When hexagonal CaRu6P4 (space group P-6m2) is calculated with r2SCAN meta-GGA, the compression modulus is 236 GPa.
When rhombohedral Zn4TeS3 (space group R3m) is calculated with r2SCAN+rVV10, the compression modulus is 71 GPa.
We ran r2SCAN+U+rVV10 on tetragonal EuMoO4 (europium(II) molybdate) (space group I41/a) and found that its compression modulus is 83 GPa.
When monoclinic KBaBO3 (space group C2/m) is calculated with r2SCAN meta-GGA, the compression modulus is 67 GPa.
When orthorhombic Na2SiSe3 (space group Cmc21) is calculated with r2SCAN meta-GGA, the compression modulus is 26 GPa.
When orthorhombic CsNbB2O6 (space group Pmn21) is calculated with r2SCAN meta-GGA, the compression modulus is 57 GPa.
When tetragonal KSi (potassium monosilicide) (space group I41/acd) is calculated with r2SCAN meta-GGA, the compression modulus is 19 GPa.
When trigonal FeAlTeO6 (space group P-31c) is calculated with r2SCAN+U, the compression modulus is 192 GPa.
We ran r2SCAN meta-GGA on orthorhombic Ba2Ir5B4 (space group Fmmm) and found that its compression modulus is 180 GPa.
When L21 Co2ZrAl is calculated with r2SCAN meta-GGA, the compression modulus is 150 GPa.
When rhombohedral GaAl4Sb5 (space group R3m) is calculated with r2SCAN+rVV10, the compression modulus is 57 GPa.
We ran r2SCAN meta-GGA on triclinic CaZrTi2O7 (space group P-1) and found that its compression modulus is 174 GPa.
We ran r2SCAN meta-GGA on orthorhombic Mn3Cu5 (space group Cmmm) and found that its compression modulus is 124 GPa.
When tetragonal AgCu2TaS4 (space group P-42m) is calculated with r2SCAN meta-GGA, the compression modulus is 35 GPa.
We ran r2SCAN meta-GGA on BaAl(BO3)F2 (space group P-62c) and found that its compression modulus is 79 GPa.
We ran r2SCAN meta-GGA on monoclinic Sr2Al2Si3 (space group C2/m) and found that its compression modulus is 54 GPa.
When orthorhombic Sb3O7F (space group Cmmm) is calculated with r2SCAN+rVV10, the compression modulus is 218 GPa.
We ran r2SCAN+rVV10 on monoclinic YTh3 (space group C2/m) and found that its compression modulus is 51 GPa.
When orthorhombic Ti5ON4 (space group Immm) is calculated with r2SCAN meta-GGA, the compression modulus is 280 GPa.
We ran r2SCAN meta-GGA on LaTiNbO6 (space group P3) and found that its compression modulus is 140 GPa.
We ran r2SCAN meta-GGA on hexagonal NbN (niobium(III) nitride) (space group P-62m) and found that its compression modulus is 300 GPa. When NbN (hexagonal epsilon-NbN, P63/mmc) is measured, the bulk modulus is 360 GPa (powder, synchrotron XRD in diamond-anvil cell).
We ran r2SCAN meta-GGA on Zr2TiN (space group Immm) and found that its compression modulus is 148 GPa.
We ran r2SCAN meta-GGA on Mg3In2S6 (space group R3) and found that its compression modulus is 37 GPa.
When tetragonal YCo4Ge6 (space group I-42m) is calculated with r2SCAN meta-GGA, the compression modulus is 144 GPa.